* Tl2CuVSe4 (C2/c): r2SCAN+rVV10 volume 25.8 Å^3/atom
* Ba2PdH4(110) surface (P21/c): r2SCAN+rVV10 E_surf 0.62 J/m^2
* TaGeAs (Pnma): DFT-r2SCAN ρ 10.72 g/cc, energy above the convex hull of competing phases 79 meV per atom, cohesive energy 5.25 eV atom⁻¹, electronic density of states at the Fermi level N(EF) 0.14 per eV per atom
* Hf2GeSi3(113) surface (Amm2): DFT-r2SCAN E_surf 1.52 J/m^2
* RhSnBr5 (P21): DFT-r2SCAN bulk modulus 7 GPa
* AlSi3C3NF (P-3m1): G0W0@r2SCAN calculated G0W0 band gap 2.35 eV
* Mg13Cu15Be5 (P3m1): DFT-r2SCAN volume 14.1 Å^3/atom
* NaSc8TaW3C9F6 (Cm): DFT-r2SCAN bulk modulus 87 GPa
* CsScF4 (P-62m): DFT-r2SCAN bulk modulus 30 GPa
* Cs2AgI3(013) surface (Pnma), against: Si: band alignment in G0W0 (on r2SCAN's bands) (remark: about 0.3 eV more on a face of like energy) quasiparticle ionisation energy (IE) from G_0W_0 6.64 eV, electron affinity from one-shot GW 1.93 eV, hole barrier height from Si (G0W0, most stable facet) 0.71 eV, G₀W₀ limiting barrier height for carriers from silicon 0.71 eV
* Ti2GeSi(121) surface (Pmn21): DFT-r2SCAN E_surf 1.62 J/m^2
* Sc6Ge7Br (Cmcm): r2SCAN+rVV10 magnetization M 0.00 Bohr magnetons per atom
* MgCd2GeTe4 (I-4): DFT-HSE06 calculated smallest direct gap 2.09 eV
* K8Sr9Sn7HCl38F (P1): r2SCAN+rVV10 calculated band gap Eg 3.37 eV
* BaY2Pd3 (P4/mmm): DFT-r2SCAN volume 23.8 Å^3/atom
* Li2BiTaO6(010) surface (Pc): r2SCAN+rVV10 (remark: a learned potential puts a cut that couldn't be used 0.26 J/m² lower) ionization potential (semilocal DFT) 7.89 eV, semi-local DFT electron affinity (EA) 6.12 eV
* CdZn3S4 (Pmn21): r2SCAN+rVV10 volume 20.6 Å^3/atom
* Cs3GeTe3 (C2/c): r2SCAN+rVV10 volume 43.5 Å^3/atom [experiment: volume 43.44 Å³/atom (diffraction)]
* ThAl2Ge2 (P-3m1), (01-11) surface: DFT-r2SCAN work function φ 3.77 eV
* GeSi4 (R3m): the study of doping limits (r2SCAN, against HSE06's band edges) p-type doping limit relative to the valence band maximum -1.40 eV, CBM energy minus n-type Fermi-level pinning energy -1.51 eV
* Sc3HfC3 (I4132): DFT (LDA) bulk modulus 135 GPa
* WO3 (P2/c): DFT-r2SCAN calculated smallest direct gap 3.57 eV [experiment: WO3 (P21/c): smallest direct gap 3.5 eV (direct optical gap, photoelectrochemical)]
* Cs11La13N2S23 (Pm): DFT-r2SCAN bulk modulus 37 GPa
* Hf5ZrN5 (C2/m): DFT-r2SCAN degree of elongation of the equilibrium particle shape 1.01, degree of flatness of the equilibrium particle shape 1.02, relative area of the most exposed facet family in the Wulff construction 32 %, average surface energy γ_avg of the Wulff particle 1.74 J/m^2, nanoparticle formation energy (size 5 nm) -1.546 eV atom⁻¹, degree of sphericity of the equilibrium crystal habit 0.83
* Li2SnSe3 (Cmc21): r2SCAN+rVV10 enthalpy of formation -0.93 eV atom⁻¹
* CuAlTeS (Cc): DFT-HSE06 enthalpy of formation -0.71 eV atom⁻¹
* Zr3O2 (R-3c), Va_O (q = 0): DFT-r2SCAN total magnetic moment change ΔM upon vacancy formation 0.00 μB
* MgTe (P63/mmc): r2SCAN+rVV10 ρ 4.85 g/cc, cohesive energy 3.14 eV atom⁻¹ [experiment: MgTe (phase not stated): cohesive energy 132 kcal/mol (four-coordinate structure); MgTe (wurtzite, P63mc): density 3.86 g/cm³ (calculated density)]
* Mg3Cu2(310) surface (P4132): DFT-r2SCAN (remark: on (310), next to Cu) r2SCAN E_act for surface dissociation of H2 (gas-phase initial state) 0.24 eV, r²SCAN barrier height ΔE‡ for dissociating adsorbed H2 0.39 eV, r2SCAN saddle-point energy for H2 dissociation 0.24 eV
* NiPt2B (Pnma): DFT-r2SCAN shear elastic modulus 70 GPa, Young's modulus 191 GPa
* MoTe3O12 (P21): DFT-HSE06 calculated smallest direct gap 3.24 eV, calculated band gap including spin-orbit coupling 3.17 eV
* Ta3WNi2N (Fd-3m): DFT-PBEsol magnetization M 0.00 Bohr magnetons per atom